Simulation summary

Compound; Symmetry; System; experiment; Method; Remark; Calculated maximum bandgap in the neighbourhood of the Fermi energy [eV]; Calculated highest occupied to lowest unoccupied eigenvalue gap [eV]
cubic Si7Ge; P-43m, #215; Ge-site Sn, 1 of 4 replaced; -; GGA-PBEsol; -; 0.242; 0.242
SnGe3Si2N8; Imm2; neutral Li interstitial, 28-atom cell; -; mBJ; -; 2.911; 0.000
wurtzite GaP; -; neutral Ga monovacancy, supercell size: 36 atoms; GaP (wurtzite, P63mc): band gap 2.13 eV (nanostructure, 4 K); GGA-PBEsol; -; 1.138; 0.000
trigonal GaIn3Se2S2; P3m1, #156; Ga-site Cd, biaxial ε_∥ = -3% on (0001), doping level 1/4; -; PBE+D3(BJ); doubtful: the moment doesn't fit the electron count, so bands are partly filled on this k-mesh; 1.010; 0.000